Simulation summary

r2SCAN gives NdTaO4 (space group P21) (no spin) a V/N of 13.3 Å^3/atom. When NdTaO4 (C2/c) is measured, the volume is 13.06 Å³/atom (diffraction).
r²SCAN+rVV10 gives trigonal Mg2PBr (space group P3m1) a V/N of 22.8 Å^3/atom.
r²SCAN+rVV10 predicts that orthorhombic Ta2O4ICl (space group Amm2) has a V/N of 17.4 Å^3/atom.
r2SCAN gives tetragonal MgIr5Zn2B2 (space group P4/mbm) a V/N of 12.9 Å^3/atom.
optB86b-vdW predicts that rhombohedral GaGeCl3 (space group R-3) has a V/N of 27.7 Å^3/atom.
r2SCAN predicts that triclinic Cs4Cu2PdS6 (space group P-1) has a V/N of 29.5 Å^3/atom.
r2SCAN predicts that rhombohedral BaTi4S8 (space group R-3m) has a V/N of 24.1 Å^3/atom.
PBEsol gives hexagonal LiNiSn (space group P6_3/mmc) a V/N of 14.9 Å^3/atom.
r2SCAN predicts that rhombohedral Zr3C2 (space group R-3c) has a V/N of 15.5 Å^3/atom.
PBEsol gives cubic Mg2HgGa (space group Fm-3m) a V/N of 19.5 Å^3/atom.
r2SCAN predicts that cubic RhIr7 (space group Fm-3m) has a V/N of 14.2 Å^3/atom.
r²SCAN+D4 gives monoclinic Te3Cl2 (space group P2/c) a V/N of 35.2 Å^3/atom. Experiment gives Te3Cl2 (P21/c) a volume of 30.26 Å³/atom (diffraction).
r2SCAN gives trigonal LaTh2 (space group P-3m1) a V/N of 33.1 Å^3/atom.
r²SCAN+D4 gives monoclinic Sb2Te (space group C2/c) a V/N of 31.9 Å^3/atom.
r²SCAN+rVV10 gives rhombohedral PbHg2Br3Cl3 (space group R3) a V/N of 29.0 Å^3/atom.
PBEsol predicts that hexagonal Li3CaHg2 (space group P6/mmm) has a V/N of 20.7 Å^3/atom.
r²SCAN+rVV10 gives hexagonal Mg2Ti3CoBi3 (space group P6_3/mcm) a V/N of 20.3 Å^3/atom.
r2SCAN gives rhombohedral Cu2ScInO4 (space group R-3m) a V/N of 13.2 Å^3/atom.
r²SCAN+rVV10 gives tetragonal CrTeI (space group I4_1md) a V/N of 29.4 Å^3/atom.
r²SCAN+rVV10 gives tetragonal CsRb4SbTe (space group P4/mmm) a V/N of 46.3 Å^3/atom.
r²SCAN+rVV10 gives Li2PrIBr2 (space group R3m) a V/N of 24.6 Å^3/atom.
r2SCAN predicts that orthorhombic Y2GaSn3 (space group Amm2) has a V/N of 25.4 Å^3/atom.
r2SCAN predicts that monoclinic Ag2ZnSiO4 (space group Pc) has a V/N of 13.0 Å^3/atom. Measurements on it find a volume of 12.98 Å³/atom (diffraction).
HSE06 gives trigonal RbInP2S6 (space group P312) a V/N of 28.6 Å^3/atom.
r2SCAN gives Hf3AlC2 MAX phase a V/N of 15.2 Å^3/atom.
r2SCAN predicts that ScAu4 (space group C2/c) has a V/N of 17.9 Å^3/atom.
r2SCAN gives hexagonal Ca2Ga2I (space group P6_3/mmc) a V/N of 27.2 Å^3/atom.
r²SCAN+rVV10 gives Mg2NF (space group I41/amd) a V/N of 10.8 Å^3/atom. Experiment gives it a volume of 11.00 Å³/atom (diffraction).
r²SCAN+U predicts that LiAg2CoF6 (space group P-1) has a V/N of 13.1 Å^3/atom.
r²SCAN+rVV10 gives orthorhombic Rb2KPtGe4 (space group Pmmn) a V/N of 30.7 Å^3/atom.
r2SCAN gives ScSbO4 (space group Cmmm) a V/N of 11.8 Å^3/atom.
r²SCAN+rVV10 predicts that orthorhombic Ba2HgCd2Bi3 (space group Cmcm) has a V/N of 32.8 Å^3/atom.